Computed values

crystal, symmetry, functional, remark, formation energy from the elements [eV atom⁻¹], observed
AlScCs2F4Cl4, "I4/mmm, #139", SG4, -, -2.7, -
BiAu2AgSr4, "R-3m, #166", SOGGA11, doubtful: it includes the strain energy of another functional's geometry, -0.6, -
AgLiCs2Br2Cl2, "Pmm2, #25", DFT-PBEsol, -, -1.5, -
Hf4Pd5In, P4/mmm, DFT-HSE06, -, -0.7, -
Pb3BeS4, "I-42m, #121", DFT-r2SCAN, -, -0.5, -
C40 titanium disilicide, -, SCAN, doubtful: it includes the strain energy of another functional's geometry, -0.5, TiSi2 (Fddd): formation enthalpy -171 kJ/mol (solute-solvent drop calorimetry)
GeSnO2I2, "P4mm, #99", rev-vdW-DF2, -, -1.0, -
Ga3In5P8, "C2/m, #12", r²SCAN+SOC, doubtful: it includes the strain energy of another functional's geometry, -0.1, -
LaMnSb2, P4/nmm, DFT (LDA), -, -0.6, -
SnAg2BeTe4, "P1, #1", DFT-PBEsol, -, -0.1, -
Cu2Mn, "Cmcm, #63", DFT-r2SCAN, -, -0.1, -
Cu7Ru, "Fm-3m, #225", DFT-r2SCAN, -, 0.1, -
InScSe2, "R3m, #160", RPA@r²SCAN, -, -1.4, -
MnNi3Sc2Ge4, "P-4m2, #115", DFT (LDA), doubtful: it includes the strain energy of another functional's geometry, -0.6, -
strontium orthoplumbate (Sr2PbO4), "P21/c, #14", DFT-PBEsol, -, -2.0, "Sr2PbO4 (Pbam): formation enthalpy -1565 kJ/mol, or -2.317 eV/atom (powder, 298.15 K, isoperibol solution calorimetry in 6M HCl)"
PdPtFe6, "Cm, #8", DFT-PBEsol, -, 0.0, -